When Te (P3121) is measured, the cohesive energy is 199 kJ/mol (standard atomisation enthalpy). DFT (r2SCAN) predicts that trigonal Te (space group P3121) has a binding energy per atom relative to free atoms of 2.27 eV/atom.

Measurements on MnPtSn (F-43m) find an ordered moment of 3.52 μB (cubic half-Heusler, for Mn, 2 K, powder neutron diffraction). DFT (r2SCAN) gives C1b MnPtSn a local spin moment on Mn of 4.08 μB.

Experiment gives NbFeSb (F-43m) a Debye temperature of 375 K (polycrystal, calorimetric, C/T vs T² fit below 11 K). DFT-PBEsol predicts that NbFeSb (space group F-43m) has a P-wave velocity of 5.84 km/s, a transverse sound speed cT of 3.15 km/s and a Debye temperature TD of 405 K.

In the lab, MoSe2 (P63/mmc) shows an electronic permittivity of 17.1 (2H, in the basal plane, infrared reflectivity). DFT (r2SCAN) predicts that 2H-molybdenum diselenide (space group No. 194) (geometry optimized at the r²SCAN-D4 level) has an electronic dielectric constant of 12.9.

As measured, PbS (Fm-3m) has a Debye temperature of 227 K (200 K, calorimetric). HSE06+D3 gives galena (lead sulfide) a Debye temperature TD of 241 K.

In the lab, Sc3CrO6 (R-3) shows a = 8.82, c = 10.22 Å. PBE+D3 predicts that Sc3CrO6 (space group R-3) has an a-axis length of 8.773 Å and a c of 10.194 Å.

In the lab, K4Ge(P2S6)2 (C2/c) shows a volume of 25.91 Å³/atom (293 K, diffraction). B3LYP gives K4Ge(P2S6)2 (space group No. 15) (remark: it relaxed far from the starting structure) a volume of 32 Å^3/atom.

In experiments on AgBr (Fm-3m), the bulk modulus is 40.6 GPa (rock salt, 298 K, adiabatic, ultrasonic pulse). r2SCAN+D3 gives rock-salt AgBr (space group Fm-3m) a bulk modulus B of 49 GPa.

SCAN gives lead tetraborate (PbB4O7) (space group No. 31) a theoretical bandgap energy of 4.6 eV.

r2SCAN+rVV10 gives yttrium nickel borocarbide (YNi2B2C) (space group No. 139) a binding energy per atom relative to free atoms of 6.32 eV/atom.

r2SCAN+rVV10 predicts that CaTe2O5 (space group No. 14) has a binding energy per atom relative to free atoms of 4.49 eV/atom.

In experiments on Y2Ti2O7 (Fd-3m), the formation enthalpy is -3874 kJ/mol (298 K). rVV10 gives pyrochlore yttrium dititanate a formation energy from the elements of -3.6 eV/atom.

When YTaO4 (P2/c) is measured, the formation enthalpy is -2067 kJ/mol (M' monoclinic, powder, 298 K, oxide melt solution calorimetry with literature oxide enthalpies). B3LYP predicts that M'-yttrium tantalate (space group No. 13) has a formation energy from the elements of -3.6 eV/atom.

OFR2 gives Nb3Au intermetallic (space group No. 223) a magnetic moment per atom of 0.0 μB/atom.

As measured, Co2Si (Pnma) has a = 4.906, b = 3.729, c = 7.09 Å (powder, Guinier X-ray diffraction, on the paper's own axes). RPBE gives alpha-dicobalt silicide an a-axis length of 4.933 Å, a b of 3.742 Å and a c of 7.081 Å.

In experiments on CsIO3 (phase not stated), the formation enthalpy is -525.9 kJ/mol (298 K). vdW-DF-cx predicts that cesium iodate (CsIO3) (space group No. 160) has a formation energy from the elements of -1.1 eV/atom.

Experimentally, GeO2 (P3121) has a formation enthalpy of -558.35 kJ/mol (hexagonal, 298 K). revPBE+D3 predicts that alpha-quartz germanium dioxide (space group No. 152) has a formation energy from the elements of -1.5 eV/atom.

In the lab, CuSbS2 (Pnma) shows a volume of 20.70 Å³/atom (diffraction). rev-vdW-DF2 gives chalcostibite CuSbS2 (space group Pnma) a volume of 21 Å^3/atom.

As measured, YF3 (Pnma) has a = 6.367, b = 6.858, c = 4.393 Å (orthorhombic beta-YF3 type, 293 K, Pnma setting, X-ray diffraction, on the paper's own axes). r2SCAN0 gives β-yttrium fluoride an a-axis length of 6.360 Å, a b of 6.827 Å and a c of 4.349 Å.

DFT (LDA) predicts that KEuPSe4 (space group No. 11) has a local spin moment on Eu of 6.71 μB.

Experiment gives Ta4AlC3 (P63/mmc) a = 3.11, c = 24.12 Å (α (413 MAX phase)). BLYP predicts that Ta4AlC3 (tantalum aluminum carbide) (space group No. 194) has an a-axis length of 3.139 Å and a c of 24.869 Å.

DFT-PBE predicts that NaYTe4O10 (space group No. 133) has a formation energy from the elements of -1.6 eV/atom.

In experiments on LiYF4 (I41/a), the shear modulus is 32 GPa, the Young's modulus is 75 GPa, the Poisson's ratio is 0.31 (Voigt average of ultrasonic elastic constants), the C11 is 121 GPa (single crystal), the C12 is 60.9 GPa (ultrasonic) and the C13 is 52.6 GPa (tetragonal, single crystal, 298 K). r2SCAN+rVV10 gives scheelite YLF an isotropic shear modulus of 33.1 GPa, a Young's modulus of a randomly oriented polycrystal of 88.5 GPa, a Poisson's ratio (polycrystalline average) of 0.337, a single-crystal elastic constant C11 of 129 GPa, a single-crystal elastic constant C12 of 60.5 GPa and a single-crystal elastic constant C13 of 67.8 GPa.

In the lab, KCl (Fm-3m) shows a band gap of 8.7 eV. r2SCANh gives rock-salt potassium chloride (space group No. 225) a theoretical minimum direct energy gap of 6.52 eV.

When Rb3Ta2AsS11 (Cc) is measured, the optical gap is 2.21 eV (powder, electronic absorption spectroscopy). PBE0 predicts that Rb3Ta2AsS11 (space group No. 9) has a theoretical bandgap energy of 3.6 eV.

HSE06+D3 predicts that CuHg(SeO3)2 (space group No. 14) has an a-axis length of 7.534 Å, a b of 10.302 Å, a c of 7.408 Å and a lattice parameter β of 94.95 degrees.

Experimentally, NaVSi2O6 (C2/c) has a = 9.634, b = 8.741, c = 5.296 Å (on the paper's own axes). vdW-DF2 gives NaVSi2O6 (space group No. 15) an a-axis length of 9.864 Å, a b of 8.860 Å, a c of 5.404 Å and a lattice parameter β of 106.81 degrees.

In experiments on RbF (Fm-3m), the band gap is 10.3 eV (rock salt, mostly low-temperature values). r2SCAN with independent particles and G0W0's gap, where absorption reaches 1 per μm predicts that B1 rubidium fluoride (r2SCAN-optimized structure) (remark: by direct transitions alone, 0.11 eV above the indirect gap) has a theoretical optical (excitonic) gap of 9.98 eV.

Measurements on Ca4GdO(BO3)3 (Cm) find a = 8.105, b = 16.032, c = 3.56 Å (295 K, powder XRD, on the paper's own axes). LAK predicts that GdCOB (Ca4GdO(BO3)3) (space group No. 8) has an a-axis length of 8.112 Å, a b of 16.081 Å, a c of 3.571 Å and a lattice parameter β of 101.32 degrees.

In the lab, EuF3 (Pnma) shows a volume of 12.74 Å³/atom (diffraction). r2SCAN0 gives orthorhombic europium(III) fluoride a volume of 13 Å^3/atom.

Experiment gives InN (P63mc) a bulk modulus of 125.5 GPa (powder, x-ray diffraction in a diamond-anvil cell). AFQMC, under hydrostatic pressure gives wurtzite InN (space group P63mc) (on the r2SCAN structure) (remark: in a supercell of 12 atoms, carried to the infinite crystal by the RPA) a bulk modulus B of 144 GPa.

revPBE+D3 predicts that Ca12Al14O33 (space group I-4) has an a-axis length of 12.037 Å and a c of 11.948 Å.